Calculated properties

Compound	Space group	Case	experimental value	Theory	Volume [Å³ per atom]
CrV4	R-3m	pressurized to 12 GPa	-	r2SCAN+SOC	12.1
NbAu3Te4	P-43m	biaxially strained by -3% in the (110) plane	-	TM	28.3
ordered Hf0.2Zr0.8Se2	P-3m1	-	-	rVV10	26.0
NiCoGe4	R-3m	pressurized to 5 GPa	-	MACE-MPA-0 (machine-learned potential)	15.0
NiV2In3Se6	P-62m	-	-	MACE-MPA-0 (machine-learned potential)	22.7
SrGe2S3	P-3m1	-	-	PET-OMat-S (machine-learned potential)	22.8
Zn2Ag4Si2Se3S5	P1	under uniaxial strain of +1.5% in the [100] direction	-	PBEsol	21.5
La2Cu2In	Immm	-	La2Cu2In (P4/mbm): volume 24.39 Å³/atom (diffraction)	r²SCAN	23.9